DFT results

[HSEsol] Bi11In20SbSe48 in No. 22: enthalpy of formation = -0.45 eV atom⁻¹
[DFT (LDA)] MgTa2N3(21-30) slab in No. 193: specific surface energy = 2.88 J/m2
[DD-r²SCANH] aragonite CaCO3: calculated Eg = 8.56 eV
[DFT-r2SCAN] MnNiSi in No. 62: net spin moment = 1.02 Bohr magnetons per atom; vs measured: net moment = 0.873 μB/atom